First-principles data

GGA-PBEsol gives CuAuRhY (Pmmm, #47) (with the lattice vectors of YRhAuAg) a resistivity at 300 K of 9.8 μΩ cm. GGA-PBEsol gives Ir3TiO8 (R-3, #148) a resistivity at 300 K of 47.3 μΩ cm. r²SCAN gives Y2Zr2GeSi (P4mm) a resistivity at 300 K of 66.7 μΩ cm. GGA-PBEsol predicts that Pt2Si (I4/mmm) has a resistivity at 300 K of 4.2 μΩ cm. Experimentally, Pt2Si (I4/mmm) has a resistivity of 35.2 μΩ cm (film, 295 K, four-point probe). r²SCAN gives Cd2CaSr (Fm-3m, #225) a resistivity at 300 K of 16.9 μΩ cm. r²SCAN gives W2SiGe3 (Amm2, #38) a resistivity at 300 K of 19.1 μΩ cm. r²SCAN predicts that NiCaSi2 (R3m, #160) has a resistivity at 300 K of 20.1 μΩ cm. GGA-PBEsol predicts that Pt7Hf (Fm-3m, #225) has a resistivity at 300 K of 13.6 μΩ cm. r²SCAN predicts that Al3Cu (P2_1/m, #11) has a resistivity at 300 K of 5.5 μΩ cm. GGA-PBEsol gives Rh4VMg3 (P4/mmm, #123) a resistivity at 300 K of 9.9 μΩ cm. GGA-PBEsol gives Rh2InSi (P4/mmm, #123) (with the lattice vectors of MgRh2Si) a resistivity at 300 K of 15.2 μΩ cm. r²SCAN predicts that MoHfP (P-62m, #189) (with the lattice vectors of HfTiP) has a resistivity at 300 K of 62.2 μΩ cm. GGA-PBEsol gives Zr6ZnSn (Pm-3) a resistivity at 300 K of 62.5 μΩ cm. GGA-PBEsol gives AgPd3 (I4/mmm, #139) a resistivity at 300 K of 13.4 μΩ cm. GGA-PBEsol gives TaZrSi (Fmmm, #69) a resistivity at 300 K of 27.1 μΩ cm. r²SCAN predicts that TiP-type ZrAs (P63/mmc) has a resistivity at 300 K of 37.0 μΩ cm. Experiment gives it a resistivity of 393 μΩ cm (powder, 300 K, four-lead). r²SCAN predicts that V5Ta (P-3m1, #164) (remark: doubtful) has a resistivity at 300 K of 45.1 μΩ cm. GGA-PBEsol gives Hf3ZrCN3 (P3m1) a resistivity at 300 K of 19.4 μΩ cm. r²SCAN predicts that SbCu (P63/mmc) has a resistivity at 300 K of 13.4 μΩ cm. GGA-PBEsol predicts that Ni2TiB2 (I4/mmm, #139) has a resistivity at 300 K of 14.6 μΩ cm. GGA-PBEsol gives Au2VNb2 (I4/mmm, #139) a resistivity at 300 K of 36.8 μΩ cm. r²SCAN gives NiBa2Ge (R3m, #160) a resistivity at 300 K of 55.9 μΩ cm. GGA-PBEsol gives Ni2RuW (I-4m2, #119) a resistivity at 300 K of 20.4 μΩ cm. r²SCAN predicts that GaRh6Mo (P4/mmm, #123) has a resistivity at 300 K of 14.9 μΩ cm.